* CuHg2BS4 [C2, #5]: HSEsol computed band gap 1.19 eV
* MgVI4 [P2/m]: r2SCAN+D3(BJ) computed band gap 2.04 eV
* Nb5Se4 [I4/m, #87], (110) slab, thickness t = 7.0 Å: PBEsol computed band gap 0.00 eV; vs expt.: bulk Nb5Se4 (I4/m): band gap 0 eV (a metal, no gap)
* TeO2 [Fdd2]: HSE06 computed band gap 4.48 eV; vs expt.: TeO2 (P43212): band gap 3.69 eV (powder, 295 K, diffuse reflectance)
* Hf3Nb3Sn2 [R-3]: BEEF-vdW computed band gap 0.00 eV
* hexagonal yttrium oxide [P-3m1, #164], (10-11) slab, thickness t = 11.1 Å: HISS computed band gap 1.63 eV; vs expt.: bulk Y2O3 (Ia-3): band gap 5.6 eV (approximate)
* NbMo4 [Fmmm, #69], (010) slab, thickness t = 4.5 Å: HSE06 computed band gap 0.00 eV
* Ba2YS3 [P-3m1, #164], (10-10) slab, thickness t = 14.4 Å: HSE06 computed band gap 0.00 eV
* Mn2Ga3 [P4/m, #83], (110) slab, thickness t = 8.5 Å: HISS computed band gap 0.00 eV
* Mg2Cd3S5 [I-4m2, #119], (100) slab, thickness t = 6.1 Å: HSE06 computed band gap 3.07 eV
* Mg2Zr2PdAuIn2 [P-4m2]: LDA computed band gap 0.00 eV
* rocksalt yttrium antimonide: PBEsol computed band gap 0.00 eV
* KMnO4 [Pnma], (001) surface, 11.1 Å film: HISS computed band gap 3.94 eV
* Ta5Ru3 [P4/mmm, #123], (110) slab, thickness t = 9.0 Å: HSE06 computed band gap 0.00 eV
* CsTlCu2Cl4 [I222, #23], (010) slab, thickness t = 4.0 Å: HSE06 computed band gap 4.69 eV
* V3Cu2 [Fmmm, #69]: r²SCAN computed band gap 0.00 eV
* Cs3KAg2SbAs [Pm, #6]: optB86b-vdW computed band gap 1.08 eV
* CuGaOS [P2_1/c, #14]: r²SCAN computed band gap 0.43 eV
* lithium hydrosulfide [Ama2, #40]: AK13 computed band gap 5.06 eV
* KCdAs [P4/nmm], (100) surface, 6.8 Å film: PBEsol computed band gap 0.26 eV
* Cu2InAlTe4 [I-42m, #121], (100) slab, thickness t = 6.1 Å: PBEsol computed band gap 0.87 eV
* HfWO4 [Cmmm, #65], (100) slab, thickness t = 10.2 Å: r²SCAN computed band gap 0.00 eV
* CoGeTe [Pbca, #61]: HISS+SOC (remark: doubtful: the k-points may have missed a band edge, or a crossing of bands) computed band gap 1.12 eV; vs expt.: band gap 0.6 eV (orthorhombic, approximate)
* AlAsS4 [I-4, #82]: r²SCAN computed band gap 2.00 eV
* CsCuSe [Cmcm], (100) surface, 8.2 Å film: HISS+SOC computed band gap 1.55 eV
* orthorhombic YFeO3 [Pnma]: HSE06 (remark: doubtful: the run may have ended in a false, metastable or unconverged electronic or spin state) computed band gap 0.68 eV; vs expt.: band gap 2.58 eV (indirect, n-type)
* WCr2, thin (10-10)-oriented layer, ~8 Å thick, outermost Cr replaced by Mo: HISS computed band gap 0.00 eV
* Ca2Ir2Al3 [C2/m, #12]: r²SCAN computed band gap 0.00 eV
* HgZnSe2 [Pna21], (100) surface, 3.6 Å film: HSE06 computed band gap 2.26 eV
* RhPS [P2_13, #198]: HSE03 computed band gap 2.10 eV
* YCuSnS3 [Ama2]: optB88-vdW computed band gap 1.47 eV
* tetragonal potassium azide [I4/mcm, #140]: HSE06 computed band gap 5.52 eV